Calculated properties

| crystal | symmetry | system | theory | remark | result | measured |
|---|---|---|---|---|---|---|
| MgHg2S3 | P3m1 | - | DFT-r2SCAN | - | shear modulus (Hill average) 15.99 GPa; Young's modulus (Hill average) 43.94 GPa; elastic constant C11 85.34 GPa; elastic constant C12 47.62 GPa; elastic constant C13 41.64 GPa | - |
| Cu₆GaBi | No. 187 | biaxially strained by -0.5% in the (0001) plane | PET-OMat-S (machine-learned potential) | - | energy relative to the unstrained cell 0.224 meV/atom; mean in-plane stress, positive in tension -0.490 GPa | - |
| La2Ag3Pd3Al4 | Amm2 | -0.8% biaxial strain in the (100) plane | DFT-PBE | - | lattice constant a 8.979 Å; lattice constant b 5.381 Å; lattice constant c 9.648 Å; density 7.329 g/cm³; mean distance to the nearest neighbour 2.740 Å; shortest distance from La to its first shell of neighbours 3.021 Å | - |
| HfTiGe₂ | No. 59 | - | DFT-PBEsol | - | density of states within about 0.4 eV of the Fermi level 0.479 states/eV per atom | - |
| CoAuSi₂ | No. 31 | - | MACE-MPA-0 (machine-learned potential) | - | lowest optical phonon at the zone centre (negative if imaginary) 46.44 cm⁻¹ | - |
| Y₂ScAlO₆ | No. 87 | - | DFT-r2SCAN | doubtful | hole mass (harmonic mean over directions) 1.096 m_e | - |
| HfTiBN | No. 160 | biaxially strained by +0.5% in the (0001) plane | DFT-PBE | - | lattice constant a 3.207 Å; lattice constant c 15.86 Å; density 8.860 g/cm³; mean distance to the nearest neighbour 2.246 Å; shortest distance from Ti to its first shell of neighbours 2.234 Å; longest distance from Ti to its first shell of neighbours 2.250 Å | - |
| GeSc2SeTe3 | Imm2 | +0.8% uniaxial strain along [010] | DFT-PBE | - | energy relative to the unstrained cell 0.630 meV/atom; uniaxial stress, positive in tension 0.874 GPa | - |
| MnAu | No. 221 | - | PW91 | - | net moment 0.00 μB/atom | - |
| corundum-type Ti2O3 | R-3c | - | DFT-r2SCAN | - | volume 10.4 Å³/atom | volume 10.44 Å³/atom (diffraction) |
| MgZnO₂ | No. 166 | biaxially strained by +1.5% in the (0001) plane | DFT-PBE | - | lattice constant a 3.088 Å; lattice constant c 14.69 Å; density 4.999 g/cm³; mean distance to the nearest neighbour 2.152 Å; shortest distance from Mg to its first shell of neighbours 2.142 Å; longest distance from Mg to its first shell of neighbours 2.142 Å | - |
| Sc2BiAlO6 | R3 | - | WC | - | energy of formation -2.95 eV/atom | - |
| IrO₂ (iridium dioxide) | No. 136 | - | MACE-MPA-0 (machine-learned potential) | - | lowest optical phonon at the zone centre (negative if imaginary) 132.3 cm⁻¹ | - |
| In₄Ga₄P₅As₃ | No. 8 | +1.6% [010] uniaxial strain | DFT-PBE | - | lattice constant a 14.22 Å; lattice constant b 8.344 Å; lattice constant c 7.108 Å; density 4.671 g/cm³; mean distance to the nearest neighbour 2.475 Å; shortest distance from As to its first shell of neighbours 2.494 Å | - |
| Cu₂ReBr₆ | - | nanosheet | DFT-PBEsol | - | net moment 0.33 μB/atom | - |
| Mo₆AlIn | No. 200 | cell parameters taken from Nb₆AlIn | DFT-r2SCAN | - | density of states within about 0.2 eV of the Fermi level 0.621 states/eV per atom | - |